- ordered Ga0.5Al0.5N in P3m1, -2.4% biaxial (11-20) strain at constant perpendicular cell length: PBE (remark: without LO-TO splitting) highest optical phonon frequency at Γ 795 1/cm
- GeZnO2 in P3m1: rev-vdW-DF2 (remark: doubtful: it includes the strain energy of another functional's geometry) heat of formation -1.2 eV per atom
- IrPdNi2Si4 in Pm, biaxially strained by -2% in the (010) plane: PBEsol theoretical band gap Eg 0.0 eV
- Ca2HgH6 in I4/mmm: SCAN electronic DOS in a window of about ±0.2 eV centered on the Fermi energy 0.067 states/eV per atom
- CsCl-type thallium chloride: PET-OMAD-S (machine-learned potential) Voigt–Reuss–Hill shear modulus 10.93 GPa, E_VRH 29.13 GPa, ΔE relative to the B1 phase 3.00 meV/atom, νH 0.333, longitudinal acoustic velocity (polycrystalline average) 2.423 km s⁻¹, vt (polycrystal) 1.211 km s⁻¹ [measured: shear modulus = 9.24 GPa (CsCl type, 300 K, Hill average from single-crystal constants, ultrasonic pulse), Young's modulus = 24 GPa, Poisson's ratio = 0.33 (CsCl type, 300 K, Hill average from single-crystal constants, ultrasonic pulse), longitudinal speed of sound = 2.276 km/s (CsCl type, 300 K, Hill average from single-crystal constants, ultrasonic pulse), transverse speed of sound = 1.147 km/s (CsCl type, 300 K, Hill average from single-crystal constants, ultrasonic pulse)]
- Sr2LaRuO6 in R-3: PBEsol (remark: not the ground state) min. optical phonon freq. at Γ (imag. as negative) 103.0 1/cm
- CaH2 in Fm-3m: PBE (remark: doubtful: it includes the strain energy of another functional's geometry) ΔE relative to Pnma 23.13 meV/atom
- LaYSc2O6 in Fm-3m: PBEsol hole conductivity effective mass (directional harmonic mean) 0.688 m_0
- TaVCN in R3m: PBEsol mass per unit volume 10.89 g/cc, mean NN distance 2.100 angstrom, cell length a 3.037 angstrom, c-axis length 14.77 angstrom, mean bond length between the V site and its 6 nearest neighbours 2.118 angstrom
- magnesium orthogermanate in P-3m1, biaxially strained by -0.5% in the (0001) plane: PBE εs 9
- Ge2VBiS5 in P3m1: r²SCAN+rVV10 max. atomic spin moment ms 1.960 μB
- 10H-ZnS in P63mc, +1.2% uniaxial strain along [0001]: Stillinger-Weber (force field) strain-induced change in total energy 0.570 meV/atom, longitudinal stress in uniaxial tension (+) or compression (−) 0.756 GPa
- Ni4GeSi3 in Pm, -1.2% biaxial strain in the (001) plane: PBEsol cell length a 5.121 angstrom, lattice parameter b 3.325 angstrom, c-axis length 5.664 angstrom, mass per unit volume 6.742 g/cc, mean NN distance 2.273 angstrom, shortest Ni nearest-neighbour distance 2.254 angstrom
- SnGeO4 in I-4m2, +2.4% uniaxial strain along [001]: PET-OMAD-S (machine-learned potential) (remark: without LO-TO splitting) highest optical phonon frequency at Γ 791 1/cm
- B2 ScCd in Pm-3m: PBE elastic stiffness coefficient c44 57.13 GPa, νH 0.296, longitudinal acoustic velocity (polycrystalline average) 4.315 km s⁻¹, vt (polycrystal) 2.322 km s⁻¹, Debye temperature (elastic) 274.3 K
- Cu2O in Pn-3m: RPBE incompressibility 104 GPa [measured: bulk modulus = 112 GPa (cuprite, simple cubic, quoted earlier experiment)]